Calculated properties

At the MACE-MPA-0+D3(BJ) (machine-learned potential) level, a 2D slab of antimony telluride (Sb2Te3) (-1.5% biaxial strain in its plane) shows a min. optical phonon freq. at Γ (imag. as negative) of 49.21 cm⁻¹.
At the PBEsol level, ordered Ba0.5Ca0.5O [R-3m] shows a density of 3.574 g/cm^3, a mean nearest-neighbor separation of 2.233 Å, a cell parameter a of 4.030 Å, a unit-cell edge length c of 20.75 Å and a mean distance d_avg of the 2 nearest atoms from the Ca site of 2.075 Å.
According to PBEsol, BaZrNi8Sn2 [Cmmm] (-2.25% uniaxial strain along [100], other dimensions held) has a calculated band gap Eg of 0.00 eV.
According to PET-OMat-S (machine-learned potential), ordered MgS0.2Te0.8 [R3m] has a single-crystal elastic constant C44 of 10.15 GPa, a ν (Hill average) of 0.348, a polycrystalline P-wave velocity of 3.886 km s⁻¹, a speed of sound (shear waves, polycrystal) of 1.876 km s⁻¹ and a Debye temperature ΘD from the average sound velocity of 197.6 K.
At the HSE06 level, cubic SrTiO3 [Pm-3m] (+3% biaxial strain in the (001) plane) shows a calculated minimum direct band gap of 3.584 eV. In experiments on unstrained SrTiO3 (cubic perovskite, Pm-3m), the smallest direct gap is 3.77 eV (single crystal, 300 K, spectroscopic ellipsometry).
According to PET-OMAD-S (machine-learned potential), S1 Se2 Sn4 Te1 [Pm] (remark: doubtful: it includes the strain energy of another functional's geometry) has a ΔEf of -0.39 eV atom⁻¹.
According to PBEsol+SOC, Ag1 Ti1 [P4/nmm] (on the lattice of TiCu) has a DOS within ~0.2 eV of EF of 0.505 states/eV per atom.
At the LAK level, double perovskite Cs2AgAsCl6 shows a V/N of 29.2 Å³/atom.
At the HSE06 level, cubic PbZrO3 [Pm-3m] (started as Pm-3m) shows a calculated band gap Eg of 3.49 eV.
According to MACE-MPA-0 (machine-learned potential), Pb3C2Ge [P3m1] (+0.75% biaxial strain in the (0001) plane) has an elastic strain energy of 0.445 meV/atom and a mean in-plane stress σ∥ (positive = tensile) of 0.419 GPa.
According to MACE-MPA-0 (machine-learned potential), CsKSnCl6 [F-43m] (-0.8% uniaxial strain along [001]) has an elastic strain energy of 0.067 meV/atom and an applied uniaxial stress (σ > 0 for tension) of -0.081 GPa.
At the r²SCAN+rVV10 level, Br4 Sn1 Sr1 [P4/nmm] shows an average electron effective mass of 0.56 m_0.
According to PET-OMat-S (machine-learned potential), Al5 As3 Ga1 P3 [P3m1] has a single-crystal elastic constant C44 of 36.21 GPa, a ν (Hill average) of 0.255, a HV (empirical estimate) of 6.452 GPa, a polycrystalline P-wave velocity of 6.318 km s⁻¹, a speed of sound (shear waves, polycrystal) of 3.622 km s⁻¹ and a Debye temperature ΘD from the average sound velocity of 426.3 K.
According to r2SCAN, IrCo2NiAl4 [Pmmm] (remark: doubtful) has a V/N of 12.1 Å³/atom.
According to PBE, Hf3 Mo1 N2 [Cc] has a DOS within ~0.4 eV of EF of 0.425 states/eV per atom.
At the LDA (VWN) level, Bi1 Mg3 [Pm-3m] (on the lattice of Mg3Sb) shows a calculated band gap Eg of 0.00 eV.